| Crystal | Symmetry | System | Theory | Result | observed |
|---|---|---|---|---|---|
| Rb2Sn2O3 | I213 | - | PBE | magnetic moment 0.00 Bohr magnetons per atom | - |
| orthorhombic MnCuAl$_5$ | Cmc2$_1$ | double counting: fixed, kelvin: 600 | PBEsol+DMFT at 600 K with a fixed double counting | share of the density of states projected onto magnetic ions at the poorer gap edge in dynamical mean-field theory (0 if there is no gap or a wide band sets it) 0.0 %; DMFT lasting moment m averaged over the Mn sites 0.8 Bohr magnetons | - |
| tetragonal CsNaCo$_4$As$_4$ | I4mm | - | r2SCAN | calculated bandgap energy 0.00 eV | - |
| monoclinic Li$_5$BiO$_5$ | C2/m | - | r2SCAN | density 4.65 g/cm³; signed distance to the hull of all other phases (positive above) 0 meV/atom; cohesion energy 3.99 eV atom⁻¹ | - |
| GdPd2Cd | Fm-3m | - | r2SCAN | formation energy -0.70 eV atom⁻¹ | - |
| tetragonal Mg$_3$GeSe$_4$ | I4/mmm | - | DD-RSH-CAM with spin-orbit coupling | offset of the lowest direct gap above the band gap calculated with DD-RSH-CAM 0.20 eV | - |
| rhombohedral Li$_7$MgN$_3$ | R-3m | start: r²SCAN | G0W0 from r²SCAN | min. E$_g$^dir (G0W0, r2SCAN start) 4.24 eV; direct QP gap minus fundamental QP gap (G_0W_0 from r2SCAN) 1.03 eV | - |
| rhombohedral BiFeF$_6$ | R-3 | - | r²SCAN+U | volume per atom 15.2 Å^3/atom | - |
| alpha-rhenium(IV) oxide | - | - | r2SCAN | magnetic moment 0.00 Bohr magnetons per atom | - |
| L21 Fe$_2$TiSn | - | no spin | r2SCAN | volume per atom 13.4 Å^3/atom | Fe2TiSn (Fm-3m): volume = 14.01 Å³/atom (diffraction) |
| orthorhombic TaVCoB$_5$ | Cmcm | pair: Ta V | a learned potential | minimum energy cost of exchanging two atoms (MLIP) -0.36 eV; ΔE of the lowest-energy competing ordering in a small cell (machine-learning potential) -24 meV/atom | - |
| Cs2MgCo2Se4 | P42/nnm | - | r²SCAN+rVV10 | calculated smallest direct gap 1.27 eV | - |